Simulation summary

NiPt6Si (space group P4/mmm) | GGA-PBE | magnetic moment: 0.00 μB per atom
ScAl2BN4 (space group P3m1), on the lattice of GaAl2BN4 | HSE | theoretical band gap: 3.50 eV
ordered W0.5Mo0.5 (space group No. 67), under biaxial strain of -1% in the (010) plane | GGA-PBE | density of states within about 0.2 eV of the Fermi level: 0.548 states/eV per atom | mean Fermi velocity: 7.220 10⁵ m/s | energy relative to the unstrained cell: 4.817 meV/atom | mean in-plane stress, positive in tension: -4.944 GPa
ReCa2LiO6 (space group No. 225) | GGA-PBEsol | bulk modulus: 111 GPa
InAgNi (space group No. 156), uniaxial strain ∥ [1-100]: +1% | GGA-PBEsol | density of states within about 0.2 eV of the Fermi level: 0.488 states/eV per atom | energy relative to the unstrained cell: 0.235 meV/atom | uniaxial stress, positive in tension: 0.210 GPa
Ga3AlBa4Si4H4 (space group No. 156), fixed Sr4AlGa3Si4H4 cell | optB88-vdW | theoretical smallest direct gap: 0.986 eV
KCuH2O2 (space group C2), at 2.5 GPa | PW91 | volume: 12.8 Å³ per atom
NbTaCN (space group No. 156), under biaxial strain of -0.5% in the (0001) plane | GGA-PBE | density of states within about 0.2 eV of the Fermi level: 0.398 states/eV per atom | mean Fermi velocity: 4.530 10⁵ m/s | energy relative to the unstrained cell: 1.283 meV/atom | mean in-plane stress, positive in tension: -3.525 GPa
GaB4P5 (space group Cm) | PET-OMAD-S (machine-learned potential) (remark: without LO-TO splitting) | highest zone-center phonon: 757 cm⁻¹
Ga6PAs5 (space group No. 156) | GFN1-xTB (tight binding) | bulk modulus: 58 GPa
Co2NiTe4 (space group No. 227) | PET-OMat-S (machine-learned potential) | bulk modulus: 86 GPa
seifertite (SiO2) | GGA-PBEsol | hole mass (harmonic mean over directions): 1.030 m_e | shear modulus (Hill average): 220.5 GPa | Young's modulus (Hill average): 534.5 GPa | Poisson's ratio (Hill average): 0.212 | longitudinal speed of sound in a polycrystal: 11.83 km/s; vs observed: SiO2 (amorphous): Poisson's ratio = 0.17 (glass); SiO2 (amorphous, fused quartz): Young's modulus = 70 GPa, longitudinal speed of sound = 5.96 km/s; SiO2 (amorphous, fused silica): shear modulus = 31.2 GPa (listed as c44 of the isotropic solid)
2H-MnBaO3 (space group No. 194) | GGA-PBE | largest spin moment on one atom: 2.451 μB; vs observed: ordered moment = 1.31 μB (for Mn, 1.7 K, neutron powder diffraction)
In2Sb2Se3Te3, sheet | LDA (remark: doubtful) | work function: 5.55 eV
α-Ti | r²SCAN | density of states within about 0.2 eV of the Fermi level: 0.907 states/eV per atom
Co6MgGe6 (space group No. 191), under biaxial strain of +1% in the (10-10) plane | GGA-PBEsol | density of states within about 0.4 eV of the Fermi level: 0.597 states/eV per atom | energy relative to the unstrained cell: 3.122 meV/atom | mean in-plane stress, positive in tension: 3.782 GPa
Zn4SbB3O10 (space group No. 8) | GGA-PBE | volume: 12.0 Å³ per atom
CdSiN2 (space group P3m1) | r²SCAN0 | theoretical smallest direct gap: 1.341 eV
Sn2MnBa (space group No. 139) | PET-OMat-S (machine-learned potential) (remark: without LO-TO splitting) | highest zone-center phonon: 208 cm⁻¹
NiCoTe2 (space group No. 164) | GGA-PBE (remark: without LO-TO splitting) | highest zone-center phonon: 206 cm⁻¹
SnZnCdO4 (space group No. 74) | GGA-PBEsol | theoretical smallest direct gap: 0.460 eV
GaInSSe, two-dimensional crystal | GGA-PBE (remark: doubtful) | electron affinity: 4.65 eV
Lu2AsBi (space group No. 166) | PBE+D3 (remark: without LO-TO splitting) | highest zone-center phonon: 165 cm⁻¹
FeMnAs (space group No. 189), under biaxial strain of +0.75% in the (10-10) plane | GGA-PBE | volume: 13.1 Å³ per atom; vs observed: unstrained FeMnAs (P-62m): volume = 13.38 Å³/atom (diffraction)